Experiment gives GaNi2Sc (Fm-3m) a = 6.025 Å (diffraction). Heusler GaNi$_2$Sc was studied in RPBE, where its a equals 6.112 Å.